Computed values

Within PBE+D3(BJ), AuYH₂F₂ (#160) is found to have a cell volume per atom of 15.4 A^3/atom.
Within PBE, Ti₂Sr₂O₃Se₃ (#65) (under 6 GPa) is found to have a cell volume per atom of 17.6 A^3/atom.
anyuiite (AuPb₂) was studied in MACE-MPA-0 (machine-learned potential), where its cell volume per atom equals 26.9 A^3/atom. As measured, it has a volume of 25.13 Å³/atom (diffraction).
Ti₅ZrN₆ (#12) (ε_biax = -2% in the (001) plane) was studied in PBE, where its cell volume per atom equals 9.8 A^3/atom.
Ti₂CSn MAX phase (#194) (ε_biax = +1.6% in the (0001) plane) was studied in PET-MAD-S 1.6 (machine-learned potential), where its cell volume per atom equals 15.3 A^3/atom.
Within PBEsol, 51R-carborundum is found to have a cell volume per atom of 10.4 A^3/atom. Experiment gives SiC (R3m) a volume of 10.34 Å³/atom (51-layer polytype, diffraction).
NiFeB₂ (#38) (-0.75% [100] uniaxial strain) was studied in PET-OMat-S (machine-learned potential), where its cell volume per atom equals 7.9 A^3/atom.
Within PBEsol, MgSr₂TeO₆ (#12) is found to have a cell volume per atom of 12.4 A^3/atom.
TiTaS4 (Cmmm) was studied in MACE-MPA-0 (machine-learned potential), where its cell volume per atom equals 20.0 A^3/atom.
Within PET-OMat-S (machine-learned potential), Ni₃HfSi₃Ge (#6) is found to have a cell volume per atom of 13.8 A^3/atom.
Within PBE, Pd₃Be₂ (#69) (remark: doubtful: it relaxed to a cell whose proportions differ from the given one's by over 8%) is found to have a cell volume per atom of 12.1 A^3/atom.
Within LDA, InCa (#221) is found to have a cell volume per atom of 26.0 A^3/atom.
Ni₃PtSi₄ (#6) (ε_biax = -0.8% in the (001) plane) was studied in PBEsol, where its cell volume per atom equals 12.5 A^3/atom.
Within PBEsol, ordered PbS₀.₁₂₅Te₀.₈₇₅ (#47) is found to have a cell volume per atom of 32.4 A^3/atom.
ordered Sn₀.₅Si₀.₅O₂ (#65) (ε_biax = +0.8% in the (100) plane) was studied in CHGNet 0.3.0+D3(BJ) (machine-learned potential), where its cell volume per atom equals 10.1 A^3/atom.
ordered Sn₀.₅Ge₀.₅Si₂N₄ (#6) (-3% [001] uniaxial strain) was studied in PBEsol, where its cell volume per atom equals 11.4 A^3/atom.